crystal	symmetry	case	functional	remark	result	measured
tin magnesium oxide SnMgO$_2$	P2$_1$/m	(010) slab, t$_{film}$ = 7.0 Å	r²SCAN	-	electron affinity 2.69 eV	-
BiNa$_6$Sb	P$\bar{6}$m2	-	GGA-PBE	-	lattice constant a 5.425 Å; lattice constant c 9.649 Å	-
Li3Mg3Ag2	Amm2	-	GGA-PBEsol	-	lattice constant a 4.803 Å; lattice constant b 5.845 Å; lattice constant c 10.27 Å	-
Br$_2$Cs$_2$GeI$_4$Pb	I4/mmm	-	PET-OMat-S (machine-learned potential)	-	energy of formation -1.14 eV per atom	-
InNbO4	P2/c	(001) surface, 7.8 Å film	PBE0@PBE	-	electron affinity 3.18 eV	-
hafnium titanium nitride HfTi$_5$N$_6$	C2/m	(100) slab, t$_{film}$ = 4.5 Å	GGA-PBEsol	-	mean distance to the nearest neighbour 2.050 Å; distance between the film's outermost nuclei 2.996 Å; shortest distance between two atoms 1.991 Å	-
Rb<sub>4</sub>PCl	Pmn2<sub>1</sub>	(100) face, 10.7 Å thick film	GGA-PBEsol	-	mean distance to the nearest neighbour 3.226 Å; distance between the film's outermost nuclei 9.004 Å; shortest distance between two atoms 3.160 Å	-
CrO$_{12}$Te$_3$	Pmm2	-	GGA-PBE	doubtful	density of states within about 0.4 eV of the Fermi level 0.235 states/eV per atom	-
hawleyite (cadmium(II) sulfide)	-	(110) slab, t$_{film}$ = 12.4 Å	SCAN	doubtful: it includes the strain energy of another functional's geometry	surface energy 0.47 J/m²	-
Bi$_2$InSbSe$_3$Te$_3$	-	neutral antimony-on-bismuth antisite (next to 4 Se and 2 Te) in a sheet, supercell of 20 atoms	HSE06@PBE	-	ionization potential 5.69 eV	-
1T-tantalum disulphide	-	2D form, 1-layer	PBE+D3(BJ)	-	work function 5.00 eV	TaS2 (P-3m1): work function 5.2 eV
zirconium vanadium phosphide ZrVP	Pnma	-	GGA-PBEsol	-	lattice constant a 6.567 Å; lattice constant b 3.478 Å; lattice constant c 7.825 Å; density 6.435 g/cm³; mean distance to the nearest neighbour 2.493 Å; shortest distance between two atoms 2.418 Å	a = 6.602, b = 3.538, c = 7.908 Å (diffraction, on the paper's own axes)
gallium aluminum arsenide Ga$_5$Al$_2$As$_7$	Cm	neutral interstitial arsenic, supercell of 42 atoms	LDA	-	theoretical gap between filled and empty levels 0.000 eV	-
C$_2$GeSi$_2$Sn	P3m1	gallium at the germanium position, 1/4 substitution	GGA-PBEsol	-	lattice constant a 3.451 Å; lattice constant c 8.859 Å; mean distance from the doped site to its 3 nearest neighbours 2.307 Å; change in volume per atom -0.808 %	-
NaAlSi	P4/nmm	(100) surface, 8.2 Å film	PBE+D3(BJ)	-	ionization potential 3.47 eV	-
TiHfCN	R-3m	neutral N-on-C antisite, 32-atom cell	r²SCAN	-	density of states within about 0.4 eV of the Fermi level 0.302 states/eV per atom	-
cadmium mercury telluride Cd$_3$HgTe$_4$	P$\bar{4}$3m	-	MACE-MPA-0 (machine-learned potential)	-	energy of mixing from CdTe and HgTe in the F-43m structure 0.915 meV/atom	-
IrCu intermetallic	P$\bar{6}$m2	(11$\bar{2}$0) slab, t$_{film}$ = 6.6 Å	GGA-PBE	-	work function 4.72 eV	-
As$_5$In$_6$P	P3m1	neutral indium-site vacancy (site 1 of 6), supercell of 36 atoms	optB88-vdW	-	net spin moment of the cell 0.912 μB; largest spin moment on one atom 0.108 μB	-
lead germanide PbGe	F$\bar{4}$3m	(110) slab, t$_{film}$ = 9.1 Å	PET-OMat-S (machine-learned potential)	-	surface energy 0.47 J/m²	-
tetragonal WSi2	I4/mmm	Sn substituting for Si, under +2% of biaxial strain in the (001) plane, 5.56% Sn	r²SCAN	-	density of states within about 0.4 eV of the Fermi level 0.104 states/eV per atom	-
Pb$_2$SSnTe$_2$	Cm	-	r²SCAN	-	hole mass (harmonic mean over directions) 0.171 m_e	-
cadmium magnesium gallium oxide CdMgGa$_4$O$_8$	F$\bar{4}$3m	-	GGA-PBEsol	-	volume 11.0 Å³ per atom	-
Hf$_2$S$_3$Se	Cm	2D form, 2 layers thick	HSE	-	electron affinity 4.94 eV	-
Heusler Co$_2$GaMn	Fm$\bar{3}$m	(110) slab, t$_{film}$ = 8.0 Å	GGA-PBEsol	-	mean distance to the nearest neighbour 2.395 Å; distance between the film's outermost nuclei 6.282 Å; shortest distance between two atoms 2.343 Å	-
iron nickel boride FeNiB$_2$	Amm2	(010) slab, t$_{film}$ = 8.6 Å	GGA-PBEsol	-	mean distance to the nearest neighbour 1.926 Å; distance between the film's outermost nuclei 7.083 Å; shortest distance between two atoms 1.748 Å	-
antifluorite potassium chloroplatinate	-	-	GGA-PBE	-	theoretical smallest direct gap 1.775 eV	-
gallium aluminum oxide GaAlO$_3$	R3	-	SevenNet-0 (machine-learned potential)	-	elastic constant C44 72.66 GPa	-
berndtite (stannic sulfide)	P$\bar{3}$m1	2D form, 2 layers thick	PBE+D3	-	electron affinity 5.40 eV	SnS2 (P-3m1): electron affinity 4.16 eV (single crystal, 300 K, slight surface contamination, possible band bending, XPS and IPES)
KF	Fm-3m	(110) surface, 11.3 Å film	PBE+D3(BJ)	doubtful: it includes the strain energy of another functional's geometry	surface energy 0.57 J/m²	-
layered hexagonal aluminium nitride	-	(10$\bar{1}$0) slab, t$_{film}$ = 8.6 Å	PBEsol+D3(BJ)	doubtful: it includes the strain energy of another functional's geometry	surface energy 2.46 J/m²	-
HfWN2	P-6m2	Nb substituting for W, 11.1% Nb	GGA-PBE	-	density of states within about 0.4 eV of the Fermi level 0.148 states/eV per atom	-